First-principles data

| crystal | symmetry | system | theory | remark | result | experiment |
|---|---|---|---|---|---|---|
| lithium palladium chloride (Li2PdCl6) | P-1, No. 2 | (001) surface plane | HSE06, with the vacuum from r2SCAN+rVV10 | - | HSE06 ionization potential 8.75 eV; HSE06 electron affinity of the most stable surface 6.15 eV | - |
| ThNi | Pnma | - | r2SCAN+rVV10 | - | heat of formation -0.38 eV atom⁻¹ | - |
| cubic barium metastannate | - | element: O, temperature: 1200, vacancies: 2 | PET-MAD, by classical dynamics | - | O diffusion activation energy Ea (2% of O sites vacant, MD with a universal MLIP) 0.78 eV | - |
| Si: silicon with 2 C added and 4 Si removed, in charge state −2, structure 3c7b0e | - | - | r2SCAN | - | E − E_initial -2.38 eV | - |
| crystal of GaAs with zinc doping of 10^19.35 per cm³, thermally annealed at 450 °C following 625 °C growth at anion share 1 under hydrogen at 10^−2 bar | - | - | VASP (PBEsol) | - | log₁₀ of the valence-band hole concentration in cm⁻³ 19.35; acceptor transition level relative to the VBM 0.0212 eV; log₁₀ of the charge carried by compensating defects in e per cm³ 15.71; thermodynamic supersaturation -0.475 eV | - |
| Y2Pd2In intermetallic | P4/mbm, No. 127 | (201) surface plane | RPBE | - | final-state energy EFS for CH4 dissociation (adjacent fragments, RPBE) 0.95 eV | - |
| delafossite AgScO2 | R-3m | (01-12) surface | r2SCAN+rVV10 | - | surface energy per unit area 1.03 J m⁻² | - |
| VAlB | Cmcm | face: (0 1 0) | r2SCAN, with faces that a learned potential relaxed and DFT didn't | - | energy of formation of a 5 nm nanocrystal based on surface slabs optimised with an ML potential instead of DFT -0.374 eV atom⁻¹ | - |
| Hf3Mo2C4 | P-3m1 | - | r2SCAN | - | heat of formation -0.71 eV atom⁻¹ | - |
| Lu5Pt3 intermetallic | P63/mcm, No. 193 | - | r2SCAN | - | mass density 13.74 g/cm³; energy relative to competing phases 27 meV/atom; E_coh 5.94 eV atom⁻¹; N(EF) 0.77 per eV per atom | - |
| Ba3Au2Al2 intermetallic | Immm, No. 71 | (001) surface plane | r2SCAN | - | surface energy per unit area 0.34 J m⁻² | - |
| lutetium indium selenide (Lu3InSe6) | C2/m, No. 12 | (10-1) surface plane | r2SCAN+rVV10 | - | surface energy per unit area 0.55 J m⁻² | - |
| MoS2, doped with 10^18 cm⁻³ P, grown at 635 °C with anion share 0.65 | - | - | VASP (PBEsol with hybrid band edges) | in holes, at the solubility limit | log10 of the maximum achievable doping in cm⁻³ 15.82 | - |
| UOTe | P4/nmm | - | r2SCAN | - | mass density 10.19 g/cm³; E_coh 5.93 eV atom⁻¹; N(EF) 0.23 per eV per atom | density = 10.55 g/cm³ (tetragonal) |
| NaOH (caustic soda) | Cmc21, No. 36 | - | r2SCAN+rVV10 | - | total magnetic moment per atom 0.00 Bohr magnetons per atom | - |
| LiVO3·H2O | P21, No. 4 | - | r2SCAN | - | total magnetic moment per atom 0.00 Bohr magnetons per atom | - |
| Ru2P (diruthenium phosphide) | Pnma, No. 62 | (210) surface plane | PET-MAD (on structures that it relaxed, not DFT) | - | CO dissociation barrier starting from the gas-phase molecule, with energies and relaxed structures from a machine-learned interatomic potential 0.69 eV; activation energy for CO* dissociation (ML potential energies and geometries) 2.95 eV | - |
| K7AgSc8Cl16F16 | Fmm2, No. 42 | (201) surface plane | r2SCAN | - | surface energy per unit area 0.39 J m⁻² | - |
| WMo2O9 | P21/m | - | r2SCAN+rVV10 | - | total magnetic moment per atom 0.00 Bohr magnetons per atom | - |
| BaOs2B2 | I4/mmm | (001) surface | r2SCAN | - | surface energy per unit area 0.78 J m⁻² | - |
| Na4Sn2Si3O12 | R-3c | - | r2SCAN | - | heat of formation -2.44 eV atom⁻¹ | - |
| G-phase MnAl12 | - | - | r2SCAN | - | total magnetic moment per atom 0.00 Bohr magnetons per atom | - |
| RbSrCl3 | Pm-3m | - | r2SCAN+rVV10 | - | average volume per atom 35.2 Å³ per atom | - |
| lutetium palladium germanide (LuPd2Ge2) | I4/mmm, No. 139 | (101) surface plane | r2SCAN+rVV10 | - | surface energy per unit area 1.52 J m⁻² | - |
| 4H polytype of SiC containing 10^20.25 Al dopant atoms/cm³ after 2000 °C growth in a 10^−1 bar hydrogen ambient with anion share 1 followed by annealing at 1200 °C | - | - | Our DFT code (r2SCAN) | hydrogen from H2 or its compound with the anion, whichever gives it the lower chemical potential | log₁₀ of the valence-band hole concentration in cm⁻³ 19.90; acceptor transition level relative to the VBM 0.160 eV; log₁₀ of the charge carried by compensating defects in e per cm³ 15.86; thermodynamic supersaturation -0.226 eV | - |
| Au3TaTe4 | P-43m | - | r2SCAN+rVV10 | - | total magnetic moment per atom 0.00 Bohr magnetons per atom | - |
| Mo2O5Cl2 | P-1, No. 2 | (001) surface plane | HSE06, with the vacuum from r2SCAN+rVV10 | - | HSE06 ionization potential 9.17 eV; HSE06 electron affinity of the most stable surface 6.49 eV | - |
| BaSi2O5 (barium disilicate) | Pmn21, No. 31 | - | r2SCAN | - | mass density 3.74 g/cm³; energy relative to competing phases -6 meV/atom; E_coh 6.37 eV atom⁻¹ | BaSi2O5 (orthorhombic, Pnma): density = 3.7 g/cm³ (298 K) |
| cesium copper oxide (CsCuO) | Cmcm, No. 63 | interstitial H atom | the study of a defect (r2SCAN+rVV10, against HSE06's band edges) | - | E_form (mid-gap Fermi level, growth conditions favoring the defect) 1.92 eV | - |
| palladium bismuth arsenide (Pd6Bi2As) | P-62m, No. 189 | (10-11) surface plane | PET-MAD, on a structure that it relaxed and DFT didn't | - | H adsorption energy from a machine-learned potential (structure relaxed with the same potential) -0.25 eV; S adsorption energy from a machine-learned potential (structure relaxed with the same potential) -0.69 eV; adsorption energy of H relative to that of S from a machine-learned potential (structures relaxed with the same potential) 0.44 eV | - |
| UO2F2 (uranium difluoride dioxide) | R-3m, No. 166 | - | HSE06+D3 | - | average volume per atom 15.4 Å³ per atom | volume = 16.03 Å³/atom (diffraction) |
| Hf4Ge5Te3 | C2/m, No. 12 | - | r2SCAN | - | average volume per atom 20.7 Å³ per atom | - |